Simulation summary

[PBEsol] Al8NP7 (P-4m2), at 3 GPa: calculated smallest direct gap = 0.779 eV
[DD-RSH-CAM] BaSr2S3 (Immm): calculated smallest direct gap = 3.458 eV
[r²SCAN+D4] Hg2Cd3S4Se (R3m, No. 160), on the lattice of Hg2Zn3S4Se: calculated smallest direct gap = 0.421 eV
[SCAN0] In3GaSbAs3 (Amm2, No. 38): calculated smallest direct gap = 1.282 eV
[TPSSh] BaSb2Al2O7 (R32, No. 155), -1.2% uniaxial strain along [11-20]: calculated smallest direct gap = 4.376 eV
[HSE06] tetragonal strontium hafnate (I4/mcm, No. 140), +2% biaxial strain in the (001) plane: calculated smallest direct gap = 5.670 eV; vs observed: SrHfO3 (Pnma): band gap = 6.1 eV (film, spectroscopic ellipsometry)
[PBEsol] wurtzite cadmium sulfide (P6_3mc, No. 186), -1% uniaxial strain along [0001]: calculated smallest direct gap = 1.123 eV; vs observed: unstrained CdS (P63mc): band gap = 2.4 eV (bulk)
[HSE06+D3(BJ)] W2MoS6 (Cm, No. 8), -1.2% biaxial strain in the (001) plane: calculated smallest direct gap = 2.019 eV, energy relative to the unstrained cell = 3.008 meV/atom, mean in-plane stress, positive in tension = -2.473 GPa
[TASK] potassium hydrosulfide (KHS) (I4mm, No. 107): calculated smallest direct gap = 5.357 eV
[RS-DDH] lanthanum hafnate (La2Hf2O7) (C2/m, No. 12), on the lattice of La2Ti2O7: calculated smallest direct gap = 6.154 eV
[rev-vdW-DF2] MgZn3Ge4As8 (P1, No. 1), on the lattice of MgZn3Si4As8: calculated smallest direct gap = 0.429 eV
[sX-LDA] SrO2 (Cmcm): calculated smallest direct gap = 4.793 eV